DFT results

* Sn2CGe (space group P-4m2, #115): r²SCAN total density of states (TDOS) at E_F 0.093 states/eV per atom
* TaWC2 (space group P3m1, #156): PBE total density of states (TDOS) at E_F 0.597 states/eV per atom, mean carrier speed at the Fermi energy 3.713 10⁵ m/s
* SrZrFe4 (space group F-43m), at 4 GPa: r²SCAN total density of states (TDOS) at E_F 0.886 states/eV per atom, spin polarization ratio near the Fermi energy -70.95 %, maximum local spin moment 2.487 Bohr magnetons
* TaPtS4 (space group P2/m, #10): LDA (VWN) total density of states (TDOS) at E_F 0.628 states/eV per atom
* bcc Fe (space group Im-3m, #229): r²SCAN total density of states (TDOS) at E_F 0.729 states/eV per atom, mean carrier speed at the Fermi energy 4.601 10⁵ m/s, spin polarization ratio near the Fermi energy -65.97 %, maximum local spin moment 2.827 Bohr magnetons; vs measured: ordered moment = 2.2 μB (for Fe, neutron scattering)
* TiV3O6 (space group R3, #146): r²SCAN total density of states (TDOS) at E_F 0.673 states/eV per atom, spin polarization ratio near the Fermi energy 3.70 %, maximum local spin moment 1.885 Bohr magnetons
* L12 FePd3 (space group Pm-3m, #221): PBEsol (remark: doubtful) total density of states (TDOS) at E_F 0.771 states/eV per atom
* ZrPbS (space group P4/nmm, #129), -4.5% biaxial strain in (001), no Poisson relaxation: r2SCAN+rVV10 total density of states (TDOS) at E_F 0.351 states/eV per atom
* Cu5NiSn2 (space group Amm2), at 5 GPa: RPBE total density of states (TDOS) at E_F 0.375 states/eV per atom
* RuCoPdSi6 (space group I4mm, #107): PBEsol total density of states (TDOS) at E_F 0.390 states/eV per atom
* LuZrPtAu3 (space group Cm, #8), 16 GPa: PBE+rVV10L total density of states (TDOS) at E_F 0.342 states/eV per atom
* HfN (space group P63/mmc): PW91 total density of states (TDOS) at E_F 0.277 states/eV per atom
* MoSi2 (space group Fm-3m, #225): revPBE total density of states (TDOS) at E_F 0.797 states/eV per atom, mean carrier speed at the Fermi energy 3.986 10⁵ m/s, relative energy E_rel (reference: P6222 structure) 813.6 meV/atom
* SbBP2 (space group R3m, #160), 4.5 GPa: TPSS total density of states (TDOS) at E_F 0.241 states/eV per atom, mean carrier speed at the Fermi energy 13.09 10⁵ m/s
* LiAg3 (space group P6_3/mmc, #194), +3% (0001) biaxial strain: PBE total density of states (TDOS) at E_F 0.293 states/eV per atom, energy relative to the unstrained structure 11.94 meV/atom, average in-plane stress (tensile positive) 3.429 GPa
* CaHg5 (space group F-43m, #216): LDA (remark: doubtful) total density of states (TDOS) at E_F 0.597 states/eV per atom
* Lu2CoTiO6 (space group Fm-3m, #225): PBEsol total density of states (TDOS) at E_F 0.235 states/eV per atom, spin polarization ratio near the Fermi energy 84.35 %, maximum local spin moment 0.735 Bohr magnetons
* NbSn2S3Se3 (space group P3m1), -1.5% biaxial strain in the (0001) plane: LDA total density of states (TDOS) at E_F 0.282 states/eV per atom
* SnMoSe4 (space group P-6m2, #187), 6 GPa: LDA total density of states (TDOS) at E_F 0.339 states/eV per atom
* WTaS2Te2 (space group P3m1): PBE total density of states (TDOS) at E_F 0.758 states/eV per atom
* NiCoZnSi (space group F-43m, #216), 6 GPa: PBE total density of states (TDOS) at E_F 0.697 states/eV per atom, mean carrier speed at the Fermi energy 4.552 10⁵ m/s
* anti-CdI2-type Ta2C, +2.4% (0001) biaxial strain: PBE total density of states (TDOS) at E_F 0.251 states/eV per atom, mean carrier speed at the Fermi energy 4.008 10⁵ m/s
* WMoGeSi3 (space group P4mm): LDA+SOC total density of states (TDOS) at E_F 0.109 states/eV per atom
* CoAg (space group R-3m, #166), 9 GPa: PBE total density of states (TDOS) at E_F 1.009 states/eV per atom, mean carrier speed at the Fermi energy 3.576 10⁵ m/s, spin polarization ratio near the Fermi energy -71.90 %, maximum local spin moment 1.752 Bohr magnetons